Calculations on Ba2 Bi1 O6 V1 [I4/m] with DFT (PBEsol) (remark: doubtful) yield an effective mass of electrons of 2.10 mₑ.
With SCAN, we obtain for Ta5WN3 [Cm] (-1% biaxial strain in the (100) plane) a density of states within about 0.2 eV of the Fermi energy of 0.418 states/eV per atom.
Calculations on Al1 Ga1 N1 Sb1 [Pc] (+1.5% uniaxial strain parallel to [001]) with DFT (PBE) yield a density of states within about 0.4 eV of the Fermi energy of 0.105 states/eV per atom, a strain energy per atom of 1.802 meV/atom and a tension-positive uniaxial stress of 2.157 GPa.
With AM05, we obtain for Ni2 O1 S1 [P-6m2] (at a pressure of 10 GPa) a mean atomic volume of 10.0 Å³/atom.
Calculations on B3 zinc monoxide with PET-MAD-S 1.6+D3(BJ) (machine-learned potential) yield a longitudinal sound velocity vl (polycrystalline) of 5.893 km s⁻¹, an isotropic aggregate VS of 2.573 km s⁻¹ and a Debye characteristic temperature from elastic data of 381.4 K. Experiment gives ZnO (P63mc) a longitudinal speed of sound of 6.4 km/s (300 K) and a transverse speed of sound of 2945 m/s, or 2.945 km/s (single crystal, thickness shear mode). Experiment gives ZnO (wurtzite, P63mc) a Debye temperature of 416 K (extrapolated to 0 K).
With DFT (PBEsol), we obtain for ordered CdS0.25Se0.25Te0.5 [P3m1] (-2% uniaxial strain parallel to [0001]) an average transverse strain of 0.652 %.
Calculations on cubic lead(II) titanate [Pm-3m] (at a pressure of 16 GPa) with DFT (PBE) (remark: without LO-TO splitting) yield a top zone-centre optical mode of 547 1/cm. Measurements on PbTiO3 (tetragonal, P4mm) at ambient pressure find a highest zone-centre phonon of 794 cm⁻¹ (single crystal, A1(LO3) mode, Raman).
Calculations on HfO2 [P42/nmc] with DFT (PBEsol) (remark: doubtful: it includes the strain energy of another functional's geometry) yield an E − E(Pca21) of 24.16 meV/atom.
Calculations on MoSi2-type Ti2Pd [I4/mmm] with rev-vdW-DF2 yield a theoretical density of 7.077 g/cm3, a ⟨dNN⟩ of 2.728 Å, a lattice constant a of 3.098 Å, a length of lattice vector c of 9.884 Å and an average distance from the Ti site to its 4 nearest neighbors of 2.728 Å. Measurements on it find a = 3.09, c = 10.054 Å (X-ray powder diffraction).
Calculations on Fe2 Ni4 Pd1 Pt1 [Pmmm] with DFT (PBEsol) yield a magnetization M of 1.17 μB/atom.
Calculations on ordered Ga0.75Al0.25As [Amm2] with GLLB-SC yield a theoretical smallest direct gap of 1.230 eV. When Ga0.75Al0.25As (alloy, F-43m) is measured, the band gap is 1.81 eV (film, 300 K, direct, reflectivity).
With DFT (PBE), we obtain for ordered In0.75Al0.25P0.5As0.5 [Pmm2] ((001) plane strained biaxially by +1.5%) a maximum distance from In to its first-shell neighbors of 2.661 Å and a lattice strain Δd/d0 of the (001) planes of -1.576 %.